Computed values

Q: What does r2SCAN give for Li3Nd2ErSe2S4 [P-3m1]?
A: The shear elastic modulus is 26 GPa and the Young's modulus is 65 GPa.

Q: What does PBE give for alpha-titanium?
A: The shear elastic modulus is 48 GPa and the Young's modulus is 125 GPa.
When it is measured, the shear modulus is 44 GPa and the Young's modulus is 117 GPa (hcp).

Q: What does r²SCAN+rVV10 give for PaUO4Cl2 [No. 8]?
A: The shear elastic modulus is 35 GPa and the Young's modulus is 86 GPa.

Task: estimate the r2SCAN result for TaB3 [No. 166].
Answer: shear elastic modulus 205 GPa and Young's modulus 486 GPa

Task: estimate the r2SCAN result for Zr3C2N [Immm].
Answer: shear elastic modulus 186 GPa and Young's modulus 444 GPa

Task: estimate the r2SCAN result for Ca2ScSi2 [P4/mbm].
Answer: shear elastic modulus 51 GPa and Young's modulus 119 GPa

Q: What does r2SCAN give for WC-type osmium monoboride?
A: The shear elastic modulus is 233 GPa and the Young's modulus is 579 GPa.

Q: What does PBE give for Ti2ZnO [No. 194]?
A: The shear elastic modulus is 77 GPa and the Young's modulus is 196 GPa.

Task: estimate the r2SCAN result for Rh2GaBi [No. 194].
Answer: shear elastic modulus 52 GPa and Young's modulus 141 GPa

Task: estimate the r2SCAN result for TaFeAs [Pnma].
Answer: shear elastic modulus 102 GPa and Young's modulus 257 GPa

Q: What does r2SCAN give for Mg2VN3 [Cmc21]?
A: The shear elastic modulus is 58 GPa and the Young's modulus is 153 GPa.

Task: estimate the r2SCAN result for Sc2Bi [No. 139].
Answer: shear elastic modulus 39 GPa and Young's modulus 96 GPa